First-principles data

La-Ac-In compound La2AcIn (P4/mmm, no. 123); linear response in PBEsol; λ_e-ph: 1.42
NaSbO2 (C2/c, no. 15); r²SCAN (remark: without LO-TO splitting); highest optical phonon frequency at Γ: 605 cm-1
yttrium tin germanide (YSnGe) (Cmcm, no. 63); r²SCAN; volume per atom: 23.9 A^3/atom
LaRuH5 (Immm); AMSET without the carriers' screening of phonons (r2SCAN's bands fitted to HSE06's, with spin-orbit coupling); p-type carrier mobility at 300 K computed with AMSET: 22 cm2/V·s; AMSET power factor S²σ at optimal hole doping at 300 K: 3.5 μW/(cm K²); Seebeck coefficient calculated with AMSET at 300 K and a hole concentration of 10¹⁹ cm⁻³: 255 uV/K; AMSET electrical conductivity at 300 K for a hole concentration of 10¹⁹ cm⁻³: 29 S/cm; ZT_max (p-type, T = 300 K, κ_ph assumed): 0.09; AMSET hole mobility along the second-best axis at 300 K: 21 cm2/V·s
Ti2N2IBr (Cmcm, no. 63); r2SCAN+D4; net magnetization: 0.00 μ_B/atom
potassium niobium tungsten oxide (K3NbWO7) (P21/m, no. 11); r2SCAN+rVV10; net magnetization: 0.00 μ_B/atom
SbCl3 (R-3, no. 148); r2SCAN+D4; volume per atom: 34.7 A^3/atom
proustite Ag3AsS3; r²SCAN; effective hole mass m_h* along the direction of largest mass: 1.08 m_e; separation ΔE between the top valence band and the next lower band at the hole band edge: 1.36 eV; closest approach in energy of the next band to the lowest conduction band in the vicinity of the CBM: 0.46 eV; minimum splitting between the top two valence bands near the VBM: 1.18 eV; mean effective mass m* of the heavier charge carrier: 0.57 m_e
Mo3P2S2 (R3m, no. 160); r²SCAN; net magnetization: 0.00 μ_B/atom
high-temperature hexagonal Al2BaO4; r²SCAN; formation enthalpy: -3.32 eV/atom; vs lab value: Al2BaO4 (P63): formation enthalpy = -2324 kJ/mol (298 K, Kubaschewski's thermochemical tables)
NiGeSe (P213, no. 198); HSE; calculated electronic band gap: 0.00 eV
SbSeI (Pnma, no. 62); r2SCAN+rVV10; calculated Kane energy at the minimum direct band gap: 0.55 eV; calculated offset of the absorption edge above E_g: 0.11 eV
mercury hafnium chloride (Hg2HfCl6) (C2/m, no. 12); HSE06+D3; volume per atom: 29.3 A^3/atom
K2Te2Se (Immm, no. 71); r2SCAN+rVV10; formation enthalpy: -0.81 eV/atom
rubidium rhodium phosphide (RbRh2P2) (I4/mmm, no. 139); phonons alone in PBEsol, at 300 K; electron mean free path at 300 K: 13.0 nm
AcAsO4 (I41/a); r²SCAN; volume per atom: 14.3 A^3/atom
hafnium sulfide (HfS2) (Fd-3m, no. 227); r²SCAN; net magnetization: 0.00 μ_B/atom
cerium platinum antimonide (Ce3Pt3Sb4) (I-43d, no. 220); r²SCAN; calculated electronic band gap: 0.35 eV; vs lab value: band gap = 0.08 eV
Li-Pd-Sn compound LiPd3Sn2 (P6/mmm, no. 191); r²SCAN; calculated electronic band gap: 0.00 eV
Y3O4Br (R-3m, no. 166); r²SCAN; static relative permittivity: 21.7
TlCuSi2P4 (I-4, no. 82); HSE; calculated electronic band gap: 1.39 eV
LiPt2Ga (Fm-3m); r²SCAN; density: 14.35 g/cm3; E_compound − E_competing phases: 33 meV/atom; cohesive energy of the solid: 4.70 eV/atom; electronic density of states at the Fermi level N(E_F): 0.51 per eV per atom
PbICl (Pnma, no. 62); r2SCAN+rVV10; density: 6.79 g/cm3; E_compound − E_competing phases: -6 meV/atom; cohesive energy of the solid: 3.06 eV/atom
lithium magnesium tin telluride (Li2MgSnTe4) (Pmn21, no. 31); r2SCAN+rVV10; volume per atom: 32.6 A^3/atom